| Compound | Symmetry | System | Theory | Remark | Result | experimental value |
|---|---|---|---|---|---|---|
| trigonal AgAlTe2 | P-3m1 | - | DFT-PBE | - | unit-cell parameter a 4.070 Å; lattice parameter c 7.079 Å; density ρ 6.378 g cm⁻³; average nearest-neighbor distance 2.896 Å; shortest Al nearest-neighbour distance 2.848 Å; longest Al–neighbour distance in the first coordination sphere 2.848 Å | - |
| HfTi3C2N2 | Pmm2 | +3% uniaxial strain along [010], other dimensions held | DFT-r2SCAN | - | theoretical Eg 0.00 eV | - |
| rocksalt SbY | Fm-3m | - | DFT-PBE | - | unit-cell parameter a 6.194 Å; density ρ 5.889 g cm⁻³; average nearest-neighbor distance 3.097 Å | a = 6.165 Å (single crystal, 293 K, single-crystal X-ray diffraction), density = 5.97 g/cm³ (cubic) |
| trigonal Cu2Pt | P-3m1 | - | DFT-r2SCAN | doubtful: it includes the strain energy of another functional's geometry | formation energy -0.11 eV/atom | - |
| cubic ordered Al0.25Ga0.75P | P-43m | (001) in-plane biaxial strain of +2.4% | DFT-r2SCAN | - | theoretical minimum vertical band gap 1.695 eV | - |
| orthorhombic Na2NiO2 | Immm | ε_[100] = +1%, uniaxial | DFT-r2SCAN | without LO-TO splitting | maximum zone-center phonon frequency (no LO-TO splitting) 611 cm-1 | - |
| trigonal CCrNNb | P3m1 | - | DFT-PBE | - | electronic DOS in a window of about ±0.2 eV centered on the Fermi energy 0.520 states/eV per atom; average Fermi velocity 2.592 10⁵ m/s; Drude plasma energy ħω_p averaged over directions 3.584 eV; free-carrier plasma energy in the ab plane 3.949 eV; c-axis Drude plasma frequency 2.708 eV; mean ρ0 × λ over crystal directions 12.85 10⁻¹⁶ Ω m² | - |
| NaCl-type PSc | - | - | PET-OMAD-S (machine-learned potential) | - | mean atomic volume 18.0 Å3/atom | volume = 18.74 Å³/atom (diffraction) |